Computed values

1. MnFeSiN3 (C2): r2SCAN volume 10.7 Å³/atom
2. Pr10Si6O20(CN2)N4 (P-1, #2): r2SCAN (remark: 4f levels left out) computed band gap 4.00 eV
3. Ni2P2O7 (P-31m): r2SCAN volume 11.7 Å³/atom; vs measured: Ni2P2O7 (P21/c): volume = 10.42 Å³/atom (diffraction)
4. RaBiO2I (Cmcm, #63): r2SCAN+rVV10 net magnetic moment 0.00 μB/atom
5. neptunium rhodium silicide NpRh2Si2 (I4/mmm, #139): PBE net magnetic moment 0.00 μB/atom
6. manganese iron chloride Mn2FeCl6 (Pbcn, #60): r2SCAN+U formation energy -1.47 eV/atom
7. Li2Mn2OS2 (I4/mmm): r2SCAN+rVV10 volume 14.9 Å³/atom
8. thallium magnesium bromide TlMgBr3 (Pnma, #62): r2SCAN+rVV10 volume 28.5 Å³/atom
9. intermetallic Sc6Ni5Al7 (P-6, #174): PBE formation energy -0.62 eV/atom
10. ZnSnN2 (Pmc21): r2SCAN computed least direct gap 0.47 eV
11. perovskite CeTaN3 (Pnma, #62): PBE formation energy -1.29 eV/atom
12. barium niobium oxide BaNb3O6 (P4/mmm, #123): r2SCAN net magnetic moment 0.00 μB/atom
13. L10 FePd: PBE density 9.72 g/cm³, energy above competing phases 14 meV/atom, cohesive energy 4.37 eV/atom, states at Fermi level 0.67 per eV per atom
14. monoclinic GeP: r2SCAN+rVV10 density 4.02 g/cm³, energy above competing phases -13 meV/atom, cohesive energy 3.82 eV/atom; vs measured: GeP (tetragonal high-pressure phase (distorted NaCl), quenched, I4mm): density = 4.9 g/cm³ (X-ray density)
15. intermetallic GdAgAu (Pnma, #62): r2SCAN bulk modulus 91 GPa
16. tungsten manganese iron germanide WMnFe3Ge2 (R3m, #160): PBE largest atomic moment 2.67 μB, magnetisation 0.38 T, size of the spin polarisation at Fermi level 100 %, lead of parallel spins over the best other order 2 meV per magnetic atom